NaMo2O2(PO4)(P2O7) (P21/c): theory against experiment

Volume. Calculations give 13.13 Å³/atom with r2SCAN+U. Experiment gives 12.98 Å³/atom (diffraction).